Computed values

PBEsol predicts that rhombohedral WO3 (R-3c, rhombohedral) has a volume of 13.8 Å³/atom. Experiment gives WO3 (P21/c) a volume of 13.24 Å³/atom (diffraction). r²SCAN predicts that monoclinic Na2LaSbTeS3 (Pm, monoclinic) has a calculated band gap of 1.63 eV. HSE06 gives a (010)-oriented monoclinic ScBi2AlO6 surface (P21/c, monoclinic) (8.4 Å slab) an electron affinity of 2.85 eV. r²SCAN predicts that a substitutional As impurity at the Si site in cubic Ta4SiSe8 (F-43m, cubic) (1 in every 4 substituted) has a density of states within about 0.4 eV of the Fermi level of 0.515 states/eV per atom. r²SCAN gives a substitutional Ag impurity at the Zn site in monoclinic Zn2WO4 (C2/c, monoclinic) (1 in every 8 substituted) a substitution energy of 1.16 eV. OFR2 gives orthorhombic ScHfAg (Pnma, orthorhombic) a density of states within about 0.4 eV of the Fermi level of 1.046 states/eV per atom. r²SCAN gives a substitutional Al impurity at the Sn site (site 2 of 3) in triclinic Sn3SbBi3 (P-1, triclinic) (doped with 16.7% aluminum) a density of states within about 0.4 eV of the Fermi level of 0.498 states/eV per atom. optB88-vdW predicts that the neutral Sc vacancy (next to 5 Ag, 3 Ir and 6 Sc) in rhombohedral Sc4IrAg3 (R-3m, rhombohedral) (supercell size: 32 atoms) has a density of states within about 0.4 eV of the Fermi level of 0.766 states/eV per atom.